Q: What does r2SCAN meta-GGA give for an Al_{Ga} center in In₂GaAs₂Sb [#164] (1 in 4)?
A: The substitution energy is -0.40 eV.

Task: estimate the HSE06 hybrid DFT result for cubic CaF₂.
Answer: median energy of the optical transitions 15.64 eV

Task: estimate the WC result for Cd₅Hg₇S₁₂ [#6] (remark: doubtful: it includes the strain energy of another functional's geometry).
Answer: formation energy -0.45 eV/atom

Task: estimate the r2SCAN meta-GGA result for Au₃Cu₂Ge [#123].
Answer: formation energy 0.06 eV/atom

Q: What does EAM (force field) give for TaTiCo4Al10 [C2/m] (remark: doubtful: the cell and its end members may not have kept one structure)?
A: The energy of mixing from TiCo2Al5 and TaCo2Al5 in the P2/m structure is -2.854 meV/atom.

Task: estimate the r2SCAN meta-GGA result for V₃WCo₄Ge₄ [#6].
Answer: volume 12.7 Å³/atom

Q: What does rVV10 give for Cu₄Zn₂TiGeS₈ [#6] (remark: doubtful: it includes the strain energy of another functional's geometry)?
A: The energy of mixing from Cu2ZnTiS4 and Cu2ZnGeS4 in the Pmn21 structure is 0.517 meV/atom.

Q: What does r2SCAN meta-GGA give for YPO₄ [#180]?
A: The formation energy is -3.10 eV/atom.

Task: estimate the HSE06 hybrid DFT result for Hf₅MoN₆ [#189] (remark: doubtful: it includes the strain energy of another functional's geometry).
Answer: formation energy -1.50 eV/atom

Task: estimate the HSE06 hybrid DFT result for the (001) face of MgY₂F₈ [#12] (12.9 Å film).
Answer: computed smallest direct gap 8.452 eV

Q: What does r2SCAN meta-GGA give for TiNbRu₃Al [#38]?
A: The lattice constant a is 3.101 Å, the lattice constant b is 4.329 Å, the lattice constant c is 13.01 Å, the density is 8.958 g/cm³, the mean distance to the nearest neighbour is 2.633 Å and the shortest distance between two atoms is 2.595 Å.

Q: What does r²SCAN+SOC give for the (11-20) face of V₃Ru₄Zn [#166] (10.5 Å film) (remark: doubtful: it includes the strain energy of another functional's geometry)?
A: The surface energy is 2.66 J/m2.

Task: estimate the mTASK result for Sn₃Pb₃O₈ [#6].
Answer: mean electron effective mass 0.66 m_e

Q: What does HSE12 give for the (100) face of LiBaGaP₂ [#12] (21.6 Å film)?
A: The computed smallest direct gap is 1.466 eV.

Q: What does HSE06 hybrid DFT give for a neutral V_{Pb} center (next to 6 S) in ordered PbS₀.₇₅Se₀.₂₅ [#166] (32-atom cell)?
A: The computed widest gap near the Fermi level is 0.733 eV and the computed gap between filled and empty levels is 0.000 eV.

Task: estimate the HSE06 hybrid DFT result for Te substituting for S in AgCd2TlS4 [I-42m] (1 in 16).
Answer: computed gap between filled and empty levels 1.060 eV

Task: estimate the r2SCAN meta-GGA result for the (010) face of LaMoO₄ [#15] (17.2 Å film).
Answer: surface energy 0.84 J/m2

Task: estimate the HSE06 hybrid DFT result for a neutral V_{Mg} center in MgGa₂SnO₆ [#146] (40-atom cell).
Answer: computed widest gap near the Fermi level 2.701 eV, computed gap between filled and empty levels 0.398 eV, net spin moment of the cell 2 μB and largest spin moment on one atom 0.351 μB

Q: What does r²SCAN+SOC give for the (100) face of SrCuZnGe₂ [#129] (8.6 Å film) (remark: doubtful)?
A: The density of states within about 0.2 eV of the Fermi level is 0.438 states/eV per atom.

Q: What does GGA-PBEsol give for CsPbCl₂Br [#127]?
A: The elastic constant C13 is 12.01 GPa, the elastic constant C33 is 58.85 GPa, the elastic constant C44 is 6.04 GPa, the Poisson's ratio (Hill average) is 0.317, the longitudinal speed of sound in a polycrystal is 2.732 km/s and the transverse speed of sound in a polycrystal is 1.415 km/s.

Q: What does GGA-PBEsol give for a Cd_{Ga} center in BaMgGa [#129] (1 in 8)?
A: The density of states within about 0.4 eV of the Fermi level is 0.746 states/eV per atom.

Task: estimate the LAK result for LaRh₃In₄ [#229].
Answer: density of states within about 0.4 eV of the Fermi level 1.055 states/eV per atom

Q: What does GGA-PBEsol give for a neutral N vacancy in SrTaNO2 [I4cm] (40-atom cell) (remark: doubtful)?
A: The net spin moment of the cell is 1.064 μB.

Task: estimate the HSE06 hybrid DFT result for the (100) face of Cs₂CuAuCl₂Br₄ [#139] (7.5 Å film).
Answer: electron affinity 4.73 eV

Task: estimate the GGA-PBEsol result for Ta5Nb4Pd [P4/mmm].
Answer: volume 17.3 Å³/atom

Task: estimate the r2SCAN meta-GGA result for a neutral Alᵢ center in In₂AlTe₄ [#121] (28-atom cell, from the pure elements).
Answer: formation energy 1.36 eV

Task: estimate the SevenNet-0 (machine-learned potential) result for NaCl-type NpSb.
Answer: volume 30.1 Å³/atom
Experimentally, it has a volume of 30.58 Å³/atom (diffraction).

Q: What does HSE03 give for the (100) face of Zr₂Co₂Au [#127] (10.3 Å film)?
A: The computed band gap is 0.00 eV.

Task: estimate the r2SCAN meta-GGA result for TiAl [Pmma].
Answer: density of states within about 0.4 eV of the Fermi level 0.931 states/eV per atom

Q: What does BLYP give for V₂CoNi₂Si₄ [#156]?
A: The computed band gap is 0.00 eV.

Q: What does HSE06 hybrid DFT give for MnNi₄Si₄Ge₂ [#5]?
A: The density of states within about 0.4 eV of the Fermi level is 0.262 states/eV per atom, the spin polarisation near the Fermi level is -14.90 % and the largest spin moment on one atom is 4.350 μB.

Q: What does r2SCAN meta-GGA give for a neutral V_{Zr} center in ZrCoPt₂ [#139] (36-atom cell, from the pure elements)?
A: The formation energy is 4.54 eV.